{"compound": "Nb2Mo4IrAl", "space_group": "Pm", "method": "PET-OMAD-S (machine-learned potential)", "remark": "without LO-TO splitting", "ω_max(Γ) [1/cm]": 330}
{"compound": "HfTaPt10", "space_group": "C2/m", "system": "-1% biaxial strain in the (001) plane", "method": "HSE06", "D(E) averaged from about 0.4 eV below to about 0.4 eV above EF [states/eV per atom]": 0.556, "average in-plane normal stress (+ tensile, − compressive) [GPa]": -2.679}
{"compound": "HgSnSe", "space_group": "Cmme", "system": "+2% (001) biaxial strain", "method": "LDA", "remark": "without LO-TO splitting", "ω_max(Γ) [1/cm]": 139}
{"compound": "Ca3Ag2Al", "space_group": "Cmmm", "method": "HSE06", "enthalpy of formation [eV/atom]": -0.23}
{"compound": "Ag5Sn", "space_group": "P-62m", "system": "-1% biaxial strain in the (0001) plane", "method": "HSE06", "lowest zone-center optical phonon frequency (negative if imaginary) [1/cm]": 61.90}
{"compound": "phi-AgIn2", "space_group": "I4/mcm", "system": "-3% biaxial strain in the (001) plane", "method": "PET-MAD-S 1.6 (machine-learned potential)", "strain-induced change in total energy [meV atom⁻¹]": 9.466, "average in-plane normal stress (+ tensile, − compressive) [GPa]": -2.216}
{"compound": "CaSiP2O8", "space_group": "C2/m", "method": "HSE06", "crystal density [g cm⁻³]": 3.216, "mean NN distance [angstrom]": 1.614, "unit-cell edge length a [angstrom]": 7.698, "unit-cell edge length b [angstrom]": 4.987, "lattice parameter c [angstrom]": 6.948, "lattice parameter β (conventional cell) [deg]": 92.53}
{"compound": "MgWRh2", "space_group": "P4/mmm", "system": "+1.5% biaxial strain in the (100) plane", "method": "HSE06", "volume per atom [Å3/atom]": 14.9}
{"compound": "tetragonal silver gallium sulfide", "method": "r²SCAN", "remark": "without LO-TO splitting", "ω_max(Γ) [1/cm]": 359, "measured": "highest zone-centre phonon = 368.3 cm⁻¹ (E(TO) mode)"}
{"compound": "HfV3", "space_group": "Fm-3m", "method": "HSE06", "lowest zone-center optical phonon frequency (negative if imaginary) [1/cm]": 36.55}
{"compound": "CaIr2SiP", "space_group": "I4mm", "method": "BEEF-vdW", "enthalpy of formation [eV/atom]": -0.85}
{"compound": "NbAu4", "space_group": "I4/m", "system": "uniaxial strain ε = -1.6% along [001]", "method": "TM", "D(E) averaged from about 0.2 eV below to about 0.2 eV above EF [states/eV per atom]": 0.987, "strain-induced change in total energy [meV atom⁻¹]": 1.011, "longitudinal stress in uniaxial tension (+) or compression (−) [GPa]": -0.923}
{"compound": "Cs2AcLaSeS3", "space_group": "Pm", "method": "PBEsol", "volume per atom [Å3/atom]": 33.5}
{"compound": "Pb2SiGe5", "space_group": "Cm", "method": "HSE06", "calculated bandgap [eV]": 0.00}
{"compound": "Rb2NbSeCl5", "space_group": "I4mm", "method": "r2SCAN+D3(BJ)-ATM", "static dielectric constant": 7.7}
{"compound": "AlN", "space_group": "Fm-3m", "system": "-2.4% biaxial strain in the (001) plane", "method": "AM05", "calculated direct band gap [eV]": 5.931, "measured": "AlN (F-43m): smallest direct gap = 5.93 eV (film, spectroscopic ellipsometry)"}
{"compound": "rock-salt strontium oxide", "system": "sheared by +3.6% between the [001] and [110] axes", "method": "N12", "strain-induced change in total energy [meV atom⁻¹]": 3.873, "τ_shear [GPa]": 2.056}
{"compound": "Ti3Pd5", "space_group": "P4/mmm", "system": "+1.6% biaxial strain in the (110) plane", "method": "MEAM (force field)", "volume per atom [Å3/atom]": 15.5}
{"compound": "Sr2InO3F", "space_group": "P4/nmm", "method": "HISS", "elastic constant C13 [GPa]": 70.77, "elastic constant C33 [GPa]": 169.0, "elastic constant C44 [GPa]": 21.53, "Poisson's ratio (Hill)": 0.357, "polycrystalline longitudinal sound velocity [km s⁻¹]": 5.278, "transverse elastic wave velocity in the polycrystal [km s⁻¹]": 2.490}
{"compound": "PbGeP2", "space_group": "I-42d", "method": "MS0", "D(E) averaged from about 0.2 eV below to about 0.2 eV above EF [states/eV per atom]": 0.021}
{"compound": "Al3Ni2", "space_group": "Cmmm", "method": "HSE06", "remark": "without LO-TO splitting", "ω_max(Γ) [1/cm]": 372}
{"compound": "TaNbPd", "space_group": "P4/nmm", "method": "PBEsol+DMFT", "maximum dynamically screened moment of a d shell in the paramagnetic state [μ_B]": 0.112, "largest unscreened (instantaneous) d-shell local moment [μ_B]": 1.727, "effective mass enhancement": 1.050}
{"compound": "TaPdSi", "space_group": "P-62m", "method": "vdW-DF3-opt2", "D(E) averaged from about 0.2 eV below to about 0.2 eV above EF [states/eV per atom]": 0.799}
{"compound": "ZnTe (zinc telluride)", "system": "uniaxial strain ε = +2.4% along [001]", "method": "PET-OMat-S (machine-learned potential)", "strain-induced change in total energy [meV atom⁻¹]": 1.819, "longitudinal stress in uniaxial tension (+) or compression (−) [GPa]": 0.834}
{"compound": "NiZrO3", "space_group": "R-3", "system": "+0.5% biaxial strain in the (10-10) plane", "method": "rigid-ion Morse (force field)", "lowest zone-center optical phonon frequency (negative if imaginary) [1/cm]": 147.8}
{"compound": "CaCd2C3N6", "space_group": "C2/m", "method": "AM05", "electron band mass [m_0]": 0.88}
{"compound": "Sc2NbSiO7", "space_group": "Cm", "system": "on the lattice of Sc2NbVO7", "method": "TPSS", "remark": "doubtful: a missing or small moment may come from starting with too little spin, or none", "D(E) averaged from about 0.4 eV below to about 0.4 eV above EF [states/eV per atom]": 0.414}
{"compound": "Zr4AsO2S", "space_group": "P-6m2", "method": "PBEsol", "volume per atom [Å3/atom]": 15.0}
{"compound": "Al2PSb", "space_group": "R3m", "system": "-1.5% (10-10) biaxial strain", "method": "PBEsol", "strain-induced change in total energy [meV atom⁻¹]": 4.695, "average in-plane normal stress (+ tensile, − compressive) [GPa]": -2.026}
{"compound": "MoS3 (molybdenum trisulfide)", "space_group": "Imma", "system": "+2% (001) biaxial strain", "method": "r2SCAN+SOC", "volume per atom [Å3/atom]": 19.6}
{"compound": "CuIn2AsTe2", "space_group": "I-4m2", "method": "r2SCAN+D3(BJ)-ATM", "volume per atom [Å3/atom]": 29.3}
{"compound": "GaAlBP3", "space_group": "P3m1", "system": "+1.5% (0001) biaxial strain", "method": "GW (G0W0 from HSE06)", "calculated bandgap [eV]": 2.09}